Simulation summary

compound	space group	measured	theory	result
IrCuAu	P4/nmm	-	r²SCAN	interband contribution to ε2 at 0.5 eV 73; interband contribution to ε2 at 0.75 eV 67; interband contribution to ε2 at 1 eV 61; interband contribution to ε2 at 1.25 eV 61; interband contribution to ε2 at 1.5 eV 49; interband contribution to ε2 at 2 eV 27
La2CoPtGe4	Amm2	-	r²SCAN	ΔEf -0.83 eV/atom
ordered Hf0.5Zr0.5Fe5	Pmmm	-	r²SCAN	density of states at the Fermi level with spin-orbit coupling 0.49 per eV per atom; cohesive energy including spin-orbit coupling 4.83 eV/atom
MgInVO4	P4_122	-	r²SCAN+U	bandgap pressure coefficient αP 8.1 meV/GPa; calculated band-gap deformation potential dE_g/d ln V -1.40 eV; calculated logarithmic volume derivative of the minimum direct bandgap -1.94 eV; logarithmic volume derivative of the magnetic moment 0.16; bulk modulus (K) 171 GPa
C32H40N2O4	P1	-	r²SCAN+rVV10 shifted to the HSE06 gap	refractive index at 589 nm nearly normal to the ac plane 1.61; refractive index n at 6° from [100] (λ = 589 nm) 1.76; RI at 589 nm (close to the ab-plane normal) 1.94
Ni2MnBr6	C2/m	-	HSE06	calculated Eg^dir 3.07 eV
Sr8Ag2Au	C2/m	-	r²SCAN	Sr 4d PDOS at EF (states/eV/Sr atom) 0.84; Ag 4d PDOS at EF (states/eV/Ag atom) 0.025; Au 5d PDOS at EF (states/eV/Au atom) 0.024
ZrHSI	R3m	-	r²SCAN+rVV10 shifted to the HSE06 gap	long-wavelength index of refraction 2.79; high-frequency relative permittivity 7.78; refractive index n (λ = 589 nm) 3.05; birefringence in the long-wavelength limit 0.165; optical birefringence at 589 nm 0.222; νd 7.3
YFe2C2	Fddd	-	r²SCAN	stiffness coefficient c44 75.0 GPa; stiffness coefficient c55 122 GPa; stiffness coefficient c66 44.5 GPa
La4ON3	Cmmm	-	r²SCAN	interband contribution to ε2 at 0.5 eV 1.7; interband contribution to ε2 at 0.75 eV 0.37; interband contribution to ε2 at 1 eV 0.16; interband contribution to ε2 at 1.25 eV 0.12; interband contribution to ε2 at 1.5 eV 0.16; interband contribution to ε2 at 2 eV 1.5
Ba2IrAu3Sn4	P-4m2	-	r²SCAN	Sn 5s electron count per atom (filled states) 1.6; occupied Sn 5s band center relative to the Fermi level -7.48 eV; Sn 5p electron count per atom (filled states) 3.0; occupied Sn 5p band center relative to the Fermi level -3.06 eV
TaVP	Pnma	-	r²SCAN	density of states at the Fermi energy 0.57 per eV per atom
KNaSrBr4	Imma	-	r²SCAN+rVV10	effective electron mass in the b direction 0.37 m₀; me* along a 0.40 m₀; electron effective mass along the c axis 0.49 m₀
LaFeIrSi2	I-4m2	-	r²SCAN	logarithmic volume derivative of the magnetic moment 4.34; bulk modulus (K) 114 GPa
Tutton salt Rb2Cu(SO4)2·6H2O	-	density 2.57 g/cm³	r²SCAN+U	ΔE_hull 0.0 meV/atom; ρ 2.61 g/cm³
LiFeMo2O8	P-1	ordered moment 4.23 μB (for Fe, 1.5 K, neutron powder diffraction)	r²SCAN+U	largest sphere-integrated spin magnetisation 3.99 Bohr magnetons